First-principles data

post-perovskite MgGeO$_{3}$ in Cmcm
functional: r2SCAN
calculated bandgap energy: 3.5 eV
experiment: MgGeO3 (Pbca): optical gap = 5.68 eV (polycrystal, 295 K, diffuse reflectance)

bcc V
functional: LDA
bulk modulus B$_{0}$: 207 GPa
experiment: bulk modulus = 161.9 GPa (298 K)